α-quartz GeO2 [P3221] by PBE => elastic constant C33 95.05 GPa, elastic constant C44 33.23 GPa, Poisson's ratio (Hill average) 0.222, longitudinal speed of sound in a polycrystal 4.233 km/s, transverse speed of sound in a polycrystal 2.530 km/s, elastic Debye temperature 342.6 K; vs measured: C33 = 118.8 GPa (single crystal, Brillouin scattering), C44 = 37 GPa (single crystal, Brillouin scattering), longitudinal speed of sound = 4.1 km/s (α-quartz, polycrystal), transverse speed of sound = 2.55 km/s (α-quartz, polycrystal); GeO2 (amorphous, vitreous): Poisson's ratio = 0.197 (298 K); GeO2 (tetragonal, P42/mnm): Debye temperature = 870 K
MgNaSb [P4/nmm, No. 129] by PBEsol => elastic constant C33 53.28 GPa, elastic constant C44 13.15 GPa, Poisson's ratio (Hill average) 0.262, longitudinal speed of sound in a polycrystal 3.817 km/s, transverse speed of sound in a polycrystal 2.168 km/s, elastic Debye temperature 239.1 K
ZrSiC2 [P3m1, No. 156] by PBE => elastic constant C33 347.9 GPa, elastic constant C44 4.36 GPa, Poisson's ratio (Hill average) 0.397
wurtzite copper monochloride by PBEsol+U => elastic constant C33 85.01 GPa, elastic constant C44 10.72 GPa
gallium mononitride [P6_3/mmc, No. 194], at 10 GPa by LDA => elastic constant C33 252.2 GPa, elastic constant C44 119.3 GPa
Ti2HfSr3O9 [P-3m1, No. 164] by PBEsol => elastic constant C33 306.4 GPa, elastic constant C44 119.0 GPa, Poisson's ratio (Hill average) 0.247, longitudinal speed of sound in a polycrystal 7.332 km/s, transverse speed of sound in a polycrystal 4.250 km/s, elastic Debye temperature 606.0 K